| Compound | Symmetry | Case | observed | Method | Remark | Result |
|---|---|---|---|---|---|---|
| FeSi-type RuSi | P213 | - | RuSi (phase not stated): formation enthalpy -67 kJ/mol, or -0.347 eV/atom (298 K) | LAK | doubtful: it includes the strain energy of another functional's geometry | E_f -0.62 eV atom⁻¹ |
| Al2PAs | P3m1 | (11-20) surface, 5.9 Å film | - | vdW-DF-C09 | - | ionization potential 5.47 eV |
| B1 calcium selenide (001) surface | - | slab thickness = 5.9 Å | - | GGA-PBE | - | surface energy σ 0.35 J m-2 |
| Si2SnGeO8 | Cmm2, No. 35 | neutral V_Si (site 2 of 2), 24-atom supercell | - | r2SCAN meta-GGA | - | total magnetic moment per cell 4 μ_B; maximum atom-resolved spin moment 0.544 μ_B |
| MgSc2Ga2 (100) surface | P4/mbm, No. 127 | slab thickness = 10.8 Å | - | DFT-LDA | - | density of states within about 0.2 eV of the Fermi energy 0.925 states/eV per atom |
| ordered W0.5Mo0.5Te2 | - | sheet | - | GGA-PBEsol | - | work function Φ 4.57 eV |
| Cs2PbCdBr2Cl4 | P4/mmm, No. 123 | - | - | HSE06@PBE | - | calculated E_gap 2.72 eV |
| M'-type yttrium tantalate | - | W_Ta, 1 out of 4 | - | GGA-PBEsol | - | total magnetic moment per cell 1 μ_B; maximum atom-resolved spin moment 0.682 μ_B |
| Pb3Sn2GeP6 | P31m, No. 157 | - | - | PBE+D3 | doubtful: it includes the strain energy of another functional's geometry | mixing energy relative to PbSnP2 and PbGeP2 in the P3m1 structure -3.488 meV per atom |
| Co3NiSi8 | Cmmm | neutral Co vacancy (site 1 of 2), 24-atom cell | - | AM05 | - | density of states within about 0.4 eV of the Fermi energy 0.263 states/eV per atom |
| B20 cobalt monogermanide | - | neutral V_Co, 32-atom supercell | - | GGA-PBE | - | avg. 1NN radial relaxation around the defect (+ outward, − inward) -0.038 Å; maximum host-atom displacement 0.099 Å |
| ordered Sc0.6In0.4N | C2/m, No. 12 | Ti_In, 1 out of 6 | - | DFT-LDA | doubtful | total magnetic moment per cell 0.239 μ_B; maximum atom-resolved spin moment 0.109 μ_B |
| zinc-blende mercury telluride (110) surface | - | slab thickness = 14.0 Å | HgTe (F-43m): ionisation energy 5.5 eV (photoelectric threshold) | r2SCAN meta-GGA | - | ionization potential 5.07 eV |
| SnSeS (110) surface | Imma, No. 74 | slab thickness = 10.8 Å | SnSeS (alloy, P-3m1): band gap 1.59 eV (nanostructure, diffuse reflectance) | PBE+D3(BJ) | - | calculated E_gap 0.55 eV |
| β-InGaO3 (100) surface | - | slab thickness = 12.9 Å | - | GGA-PBE | - | average nearest-neighbor distance 1.928 Å; geometric slab thickness excluding atomic radii 10.80 Å; shortest interatomic distance d_min 1.844 Å |
| ordered Ga0.5Al0.5P | Pmn21, No. 31 | neutral V_P (next to 1 Al and 3 Ga), +1.5% biaxial (001) strain, 32-atom supercell, elemental reference states | - | revPBE | doubtful: it includes the strain energy of another functional's geometry | defect formation energy 3.36 eV |